First-principles data

With hybrid DFT (HSE06), we obtain for In<sub>2</sub>SeCl<sub>4</sub> in I4/mmm a theoretical band gap of 2.58 eV.

Calculations on AsSeCl in P3m1 (at 4 GPa) with HSE06+D3 yield a theoretical band gap of 1.52 eV.

Calculations on SnCuF<sub>6</sub> in P-1 with hybrid DFT (HSE06) yield a theoretical band gap of 4.29 eV.

With hybrid DFT (HSE06), we obtain for AlGa<sub>2</sub>Y<sub>4</sub> in R-3m a theoretical band gap of 0.00 eV.

Calculations on Ti4Ta4CrMo in P-1 (-3.6% biaxial strain in the (001) plane) with DFT (r2SCAN) yield a theoretical band gap of 0.00 eV.

With hybrid DFT (HSE06), we obtain for ZnNaKS<sub>2</sub> in C2/c a theoretical band gap of 3.42 eV.

With WC, we obtain for In2GaAlAs3P in No. 8 a theoretical band gap of 0.34 eV.

Calculations on CdZn4Se5 in R3m with TPSSh yield a theoretical band gap of 1.73 eV. Measurements on Cd0.2Zn0.8Se (alloy, zincblende, F-43m) find a band gap of 2.37 eV (film, 300 K, spectroscopic ellipsometry).

With DFT-PBEsol, we obtain for ferroelectric LiNbO3 in R3c (+3.6% shear strain between [0001] and [1-100]) a theoretical band gap of 3.41 eV. Measurements on unstrained LiNbO3 (R3c) find a band gap of 4.0 eV (approximate value).

With MS2, we obtain for KLuO2 in P63/mmc (+2.25% shear strain between [1-100] and [11-20]) a theoretical band gap of 3.80 eV.

With hybrid DFT (HSE06), we obtain for B<sub>3</sub>PAsSb in Imm2 a theoretical band gap of 1.22 eV.

Calculations on Ba3NBi in P63/mmc (on the lattice of Ba3NSb) with DFT (r2SCAN) yield a theoretical band gap of 1.09 eV.

With HSEsol+SOC, we obtain for Nb<sub>3</sub>TaCN in Cm (constrained to the TaMo<sub>3</sub>CN lattice) a theoretical band gap of 0.00 eV.

Calculations on SnNiPd in P4/nmm with DFT (r2SCAN) yield a theoretical band gap of 0.00 eV.

Calculations on Ca<sub>2</sub>BaPSb in P4mm with DD-r²SCANH yield a theoretical band gap of 2.57 eV.

Calculations on europium polonide in Fm-3m with hybrid DFT (HSE06) (remark: doubtful) yield a theoretical band gap of 1.12 eV.